Calculated properties

Within GFN1-xTB (tight binding), AlInP$_{2}$ [P-4m2, #115] is found to have a volume per atom of 23.8 A^3/atom.
α-Li$_{2}$O (-1% biaxial strain in the (001) plane) was studied in PET-OMAD-S (machine-learned potential), where its volume per atom equals 7.9 A^3/atom. In experiments on unstrained Li2O (Fm-3m), the volume is 8.22 Å³/atom (diffraction).
Within DFT (PBEsol), rock-salt ScP [Fm-3m] is found to have an a of 5.250 Å, a ρ of 3.486 g/cm3, a mean NN distance of 2.625 Å, a shortest bond length from P to its first coordination sphere of 2.625 Å and a longest center-to-vertex distance in the P coordination polyhedron of 2.625 Å. In experiments on ScP (Fm-3m), a = 5.313 Å (NaCl type, powder) and the density is 3.365 g/cm³ (NaCl type, powder, x-ray density).
YAgO2 [P63/mmc] was studied in PET-OMAD-S (machine-learned potential), where its C44 equals 25.64 GPa and its Poisson's ratio (Hill) equals 0.325.